Nb2SSe2Te (space group P3m1), P3m1 order with 19% unlike pairs
functional: r2SCAN+D3(BJ)
volume: 22.6 Å^3/atom

MgCd3O4 (space group P-43m)
functional: DFT (PBE)
remark: doubtful
hole effective mass (harmonic mean over directions): 2.449 m_0

B₂NAs (space group P-4m2), uniaxial strain ε = -0.5% along [001]
functional: DFT (PBE)
average lateral strain: 0.107 %

In₂Al₄N₅P (space group P3m1), (0001) plane strained biaxially by +0.5%
functional: DFT (PBEsol)
near-Fermi-level density of states (DOS, window half-width ≈ 0.4 eV): 0.043 states/eV per atom
elastic strain energy: 0.502 meV per atom
⟨σ∥⟩ (tension positive): 1.302 GPa

orthorhombic chromium monoboride, [010] axis strained by +2%, remaining dimensions unchanged
functional: DFT (PBEsol)
frequency of the lowest Γ-point optical mode (negative values denote imaginary frequencies): 273.5 1/cm

In2GaAlO4 (space group P-3m1)
functional: SevenNet-l3i5 (machine-learned potential)
volume: 12.8 Å^3/atom

TiMo (space group Cmmm), uniaxial strain ε = -2.4% along [010]
functional: EAM (force field)
remark: doubtful: it relaxed to a cell whose proportions differ from the given one's by over 8%
elastic strain energy: 6.664 meV per atom
uniaxial tensile stress (negative in compression): -5.351 GPa

Cd2MnWO6 (space group Fm-3m)
functional: PBE+U
volume: 12.8 Å^3/atom

NaTi₂CSb (space group P4/mmm)
functional: DFT (PBEsol)
near-Fermi-level density of states (DOS, window half-width ≈ 0.2 eV): 0.818 states/eV per atom

B2 AlCo (space group Pm-3m)
functional: DFT (r2SCAN)
crystal density: 6.354 g/cm3
average distance from each atom to its closest neighbor: 2.443 Å
cell parameter a: 2.821 Å
mean Co-site bond distance (CN = 8): 2.443 Å
experimental value: density 6.14 g/cm³ (B2, from lattice parameters), a = 2.854 Å (β)

zinc-blende HgSe (space group F-43m), +2.4% biaxial strain in the (111) plane
functional: PET-MAD-S 1.6 (machine-learned potential)
remark: without LO-TO splitting
highest optical phonon frequency at Γ: 103 1/cm
experimental value: unstrained HgSe (F-43m): highest zone-centre phonon 133 cm⁻¹ (90 K, Raman scattering)

IrPdNi₂Ge₄ (space group Pm)
functional: DFT (PBE)
remark: doubtful: the average over energy may be far from the value at the Fermi level itself, and can even change the other way
near-Fermi-level density of states (DOS, window half-width ≈ 0.2 eV): 0.324 states/eV per atom

GaAl2N2P (space group P21), +1% uniaxial strain along [100]
functional: DFT (PBE)
remark: doubtful
hole effective mass (harmonic mean over directions): 0.480 m_0

geikielite (MgTiO3) (space group R-3)
functional: HSEsol
calculated minimum direct energy gap: 5.175 eV
experimental value: band gap 3.7 eV (geikielite)

In₂GaAl₃N₆ (space group Cm)
functional: PET-OMat-S (machine-learned potential)
Debye temperature from elastic constants: 598.1 K

simple cubic tin
functional: r2SCAN+D3(BJ)
volume: 28.0 Å^3/atom
experimental value: Sn (I41/amd): volume 27.05 Å³/atom (diffraction)